DFT results

Ag4Br3Cl (Pm-3m)
functional: GFN1-xTB (tight binding)
ΘD (elastic): 147.2 K

alpha-Sn, (001) plane strained biaxially by -1%
functional: r²SCAN
electronic density of states near the Fermi level (within about 0.2 eV): 0.029 states/eV per atom
E_strained − E_unstrained: 1.551 meV/atom
mean in-plane normal stress in the tension-positive convention: -0.707 GPa

AlMo3 (P4/mmm, no. 123)
functional: GGA-PBEsol
ρ0 × λ (∥ c): 6.504 10⁻¹⁶ Ω m²
Poisson's ratio (Hill): 0.345
speed of sound (longitudinal, polycrystalline): 6.165 km s⁻¹
transverse sound velocity vt of the polycrystalline aggregate: 2.996 km s⁻¹
ΘD (elastic): 405.0 K

Al2BAs3 (P3m1), +1.2% shear strain between [1-100] and [0001]
functional: GW (G0W0 from PBE)
calculated Eg (direct): 1.038 eV

Cd4Sr (I4/mmm, no. 139)
functional: r²SCAN
minimum optical phonon frequency ω_min at the Γ point (imaginary modes negative): 48.94 1/cm

AsB2Bi (P-4m2, no. 115)
functional: PBE+SOC
remark: doubtful: the gap is so narrow that the bands may be crossed or inverted
calculated VBM–CBM gap: 0.10 eV

RhRu (P-3m1, no. 164)
functional: WC
electronic density of states near the Fermi level (within about 0.2 eV): 0.997 states/eV per atom
mean carrier speed at the Fermi energy: 4.648 10⁵ m/s

2H-AgGaO2 (P63/mmc)
functional: GGA-PBEsol
calculated Eg (direct): 1.832 eV
expt.: AgGaO2 (β, cristobalite structure, Pna21): band gap = 2.18 eV

Al2CaSi2 (P-3m1, no. 164), fixed SrAl2Si2 cell
functional: GGA-PBEsol
average nearest-neighbor distance: 2.644 angstrom
average nearest-neighbor distance at the 6-coordinate Ca site: 3.105 angstrom

rock-salt FK
functional: GGA-PBEsol
average volume per atom: 18.7 Å³/atom
expt.: volume = 19.11 Å³/atom (diffraction)

rock-salt MgO, (001) plane strained biaxially by -0.5%
functional: MACE-MPA-0 (machine-learned potential)
average volume per atom: 9.6 Å³/atom
expt.: unstrained MgO (Fm-3m): volume = 9.34 Å³/atom (diffraction)

F6Rb2Si (Fm-3m, no. 225), fixed K2SiF6 cell
functional: GGA-PBE
electron band mass: 0.53 m₀

NbSiTa (P3m1, no. 156)
functional: GGA-PBEsol
C13: 152.9 GPa
C33: 269.9 GPa
C44: 81.51 GPa
direction-averaged Drude plasma frequency: 5.029 eV
in-plane Drude plasma frequency: 5.292 eV
Drude plasma energy ħω_p along the c axis: 4.457 eV

PtS (P4_2/mmc, no. 131), under uniaxial strain of -1.5% in the [001] direction
functional: PBEsol on HSE06 bands+SOC
mean mobility of electrons over crystal directions at room temperature: 356.6 cm2/V·s
longitudinal electron mobility (parallel to stress, 300 K): 576.3 cm2/V·s
mean transverse electron mobility (⊥ to the loading axis, 300 K): 246.8 cm2/V·s

BeH2 (P3_121, no. 152)
functional: LDA
direction-averaged hole mass mh (harmonic mean): 5.239 m₀

C3TiZr2 (P-3m1, no. 164)
functional: GGA-PBEsol
ρ0 × λ (∥ c): 27.09 10⁻¹⁶ Ω m²